DFT results

Q: What does DFT-HSE06 give for AuScSe2 in P6_3/mmc?
A: The computed energy band gap is 1.54 eV.

Task: estimate the DFT-r2SCAN result for jadeite (NaAlSi2O6) in C2/c.
Answer: computed min. direct gap 6.35 eV

Task: estimate the DFT-PBE result for LaScSi in P4/nmm.
Answer: volume per atom 25.4 Å^3/atom

Task: estimate the a hybrid's calculation of manganese's light (HSE06 ΔSCF on r2SCAN+U's structure, scaled to measurement) result for BaZn2Si2O7 in Cmcm.
Answer: E_em(Mn²⁺) 1.90 eV

Task: estimate the DFT-r2SCAN result for HoIrSi in Pnma (remark: 4f moments left out).
Answer: total magnetic moment per atom 0.00 Bohr magnetons per atom

Q: What does r2SCAN+rVV10 give for a (001) slab of Cs2Ru3Rh3P5 in I-4m2?
A: The surface energy per unit area is 0.52 J m⁻².

Task: estimate the r2SCAN+rVV10 result for BaZnCl4 in Pnna.
Answer: total magnetic moment per atom 0.00 Bohr magnetons per atom

Task: estimate the DFT-r2SCAN result for RbTaWO6 in Imma.
Answer: E_form -2.69 eV/atom

Q: What does r2SCAN+rVV10 give for Na3DyCl6 in P21/c (remark: 4f moments left out)?
A: The total magnetic moment per atom is 0.00 Bohr magnetons per atom.

Task: estimate the DFT-r2SCAN result for VRe2Si2 in P4/mmm.
Answer: ρ 11.97 g/cm3, formation energy ΔE_cp relative to the most competing phases 61 meV/atom, E_coh 6.21 eV/atom and DOS at E_F 0.48 per eV per atom

Q: What does DFT-r2SCAN give for alpha-quartz SiO2 in P3121?
A: The volume per atom is 12.6 Å^3/atom.
Experimentally, it has a volume of 12.55 Å³/atom (diffraction).

Q: What does PBEsol give for InP: the InP(110) surface with 2 O and 2 H added, and 3 In removed, structure 20e8e0?
A: The ΔE vs. initial structure is -2.84 eV.

Task: estimate the DFT-r2SCAN result for Nd4CdS5F4 in P4/nmm.
Answer: ρ 5.97 g/cm3 and formation energy ΔE_cp relative to the most competing phases 19 meV/atom

Task: estimate the DFT-r2SCAN result for a (112) slab of Sr2Pd2Cd in Immm.
Answer: E_vac − E_F 2.83 eV

Task: estimate the DFT-r2SCAN result for a (012) slab of WNiP in Pnma (no spin).
Answer: surface energy per unit area 1.47 J m⁻²

Q: What does rev-vdW-DF2 give for 1T-ZrS2?
A: The E_form is -1.64 eV/atom.
In the lab, it shows a formation enthalpy of -576.9 kJ/mol, or -1.993 eV per atom (at 298 K).

Task: estimate the r2SCAN result for the 4H polytype of SiC containing 10^18.85 Al dopant atoms/cm³ after growth at 1900 °C in a 10^−1 bar hydrogen ambient with anion share 1 (remark: hydrogen from H2 or its compound with the anion, whichever gives it the lower chemical potential).
Answer: log₁₀ of the free-hole density n_h in cm⁻³ 18.12, acceptor ionisation energy 0.160 eV, log₁₀ of the concentration of compensating charges in cm⁻³ 13.02 and solute supersaturation Δμ -1.25 eV

Q: What does r2SCAN+rVV10 give for LaI2 in I4/mmm?
A: The ρ is 6.01 g/cm3, the formation energy ΔE_cp relative to the most competing phases is 9 meV/atom, the E_coh is 4.02 eV/atom and the DOS at E_F is 0.38 per eV per atom.

Task: estimate the DFT-r2SCAN result for ordered Mg0.5Zn0.5O in R-3m.
Answer: ρ 5.32 g/cm3, formation energy ΔE_cp relative to the most competing phases 50 meV/atom and E_coh 4.47 eV/atom

Q: What does HSE (32% exact exchange) give for tin-doped Al24Ga24N48 subjected to −1% strain?
A: The formation energy relative to the unstrained binary compounds is 27 meV per cation.

Q: What does DFT-r2SCAN give for Na2Sn2O3 in Pmc2_1?
A: The E_form is -1.50 eV/atom.

Task: estimate the DFT-r2SCAN result for the (110) surface of LiAlO2 in I-42d.
Answer: surface energy per unit area 1.82 J m⁻²

Q: What does PBEsol give for ZrO2: monoclinic ZrO2 with 1 H added, in charge state +1, structure 64a1bb?
A: The ΔE vs. initial structure is -0.54 eV.

Q: What does DFT-PBE give for KNi5TlS2 in P4/mmm?
A: The total magnetic moment per atom is 0.00 Bohr magnetons per atom.